Computed values

According to SOGGA, LaZn₃Si (Fmm2, #42) has a volume of 18.0 Å³/atom.
According to AM05, HfSnO₄ (I4̄m2, #119) has a mean electronic relative permittivity of 4.000, a long-wavelength refractive index (mean over directions) of 2.000 and a birefringence (extraordinary less ordinary index) of 0.012.
Measurements on ZnTe (F-43m) find a volume of 28.22 Å³/atom (diffraction). According to r2SCAN+SOC, B1 ZnTe has a volume of 23.5 Å³/atom.
At the OFR2 level, V2GaC (R3m) shows a formation energy of -0.59 eV/atom.